According to r²SCAN+rVV10, trigonal MgSb₂SiTe₆ (space group P3) has an atomic volume of 32 Å3/atom. At the r²SCAN+rVV10 level, tetragonal zinc indium tin antimonide (ZnIn₂SnSb₄) (space group I4̄) shows an atomic volume of 33 Å3/atom. At the r²SCAN+rVV10 level, hexagonal vanadium platinum antimonide (VPt₂Sb₃) (space group P6̄m2) shows an atomic volume of 21 Å3/atom. According to r²SCAN+rVV10, SrCdI4 (space group Cmcm) has an atomic volume of 44 Å3/atom. According to r2SCAN meta-GGA, Sr3Au2O4 (space group Pmmn) has an atomic volume of 18 Å3/atom. According to r2SCAN meta-GGA, monoclinic SrYAlTiO₆ (space group P2₁) has an atomic volume of 11 Å3/atom. According to r2SCAN meta-GGA, orthorhombic yttrium titanium nitride (YTi₃N₅) (space group Pbcm) has an atomic volume of 11 Å3/atom. At the r2SCAN meta-GGA level, MnVN (space group P4/nmm) shows an atomic volume of 10 Å3/atom. At the r2SCAN meta-GGA level, orthorhombic AgZrNSe (space group Pmn2₁) shows an atomic volume of 19 Å3/atom. At the r²SCAN+rVV10 level, monoclinic magnesium scandium tungsten telluride (MgSc₂WTe₆) (space group P2₁/m) shows an atomic volume of 28 Å3/atom. According to r²SCAN+rVV10, orthorhombic ruthenium oxide (RuO₃) (space group Pnma) has an atomic volume of 11 Å3/atom. According to r2SCAN meta-GGA, rhombohedral manganese iridium copper telluride (Mn₃IrCu₈Te₂) (space group R3̄m) has an atomic volume of 19 Å3/atom. At the r2SCAN meta-GGA level, monoclinic indium ruthenium oxide (In₂RuO₅) (space group Cc) shows an atomic volume of 12 Å3/atom. According to r²SCAN+rVV10, monoclinic ruthenium tungsten oxide (Ru₂WO₇) (space group P2₁/c) has an atomic volume of 11 Å3/atom. According to r²SCAN+rVV10, HfRuTaO7 (space group P2/c) has an atomic volume of 12 Å3/atom. At the r2SCAN meta-GGA level, CoGaAl (space group Cmcm) shows an atomic volume of 14 Å3/atom. At the r²SCAN+rVV10 level, CdMoTe2 (space group R-3m) shows an atomic volume of 26 Å3/atom. At the r2SCAN meta-GGA level, Yb2MnFeO6 (space group P21/c) shows an atomic volume of 11 Å3/atom. At the r2SCAN meta-GGA level, monoclinic yttrium iridium germanide (Y₂IrGe₂) (space group C2/m) shows an atomic volume of 21 Å3/atom. According to r2SCAN meta-GGA, SmMn2Ge2 (space group I4/mmm) has an atomic volume of 19 Å3/atom. At the r2SCAN meta-GGA level, rhombohedral copper gallium silicide (CuGa₂Si₂) (space group R3̄m) shows an atomic volume of 18 Å3/atom. According to r2SCAN meta-GGA, La3O5 (space group P63/mcm) has an atomic volume of 15 Å3/atom. According to r²SCAN+U, rhombohedral iron aluminum vanadium oxide (Fe₂AlVO₆) (space group R3) has an atomic volume of 10 Å3/atom. At the r2SCAN meta-GGA level, tetragonal titanium iron antimonide (TiFeSb₄) (space group P4/nbm) shows an atomic volume of 21 Å3/atom. According to r2SCAN meta-GGA, orthorhombic zinc platinum oxide (Zn₃PtO₅) (space group Pmn2₁) has an atomic volume of 12 Å3/atom. According to r2SCAN meta-GGA, rhombohedral scandium indium oxide (ScInO₃) (space group R3c) has an atomic volume of 12 Å3/atom. At the r²SCAN+rVV10 level, Sc4As2S3 (space group C2/m) shows an atomic volume of 21 Å3/atom. At the r²SCAN+rVV10 level, cubic strontium carbide (SrC₂) (space group Pa3̄) shows an atomic volume of 19 Å3/atom. When SrC2 (I4/mmm) is measured, the volume is 19.09 Å³/atom (diffraction). According to r²SCAN+rVV10, monoclinic bismuth sulfide (Bi₃S₅) (space group C2/m) has an atomic volume of 25 Å3/atom. At the r2SCAN meta-GGA level, tetragonal CrAg intermetallic (space group P4/nmm) shows an atomic volume of 15 Å3/atom. At the r2SCAN meta-GGA level, monoclinic MgB₂C₆ (space group P2₁/c) shows an atomic volume of 10 Å3/atom. According to r²SCAN+U, monoclinic cobalt fluoride (Co₃F₁₀) (space group P2₁) has an atomic volume of 12 Å3/atom.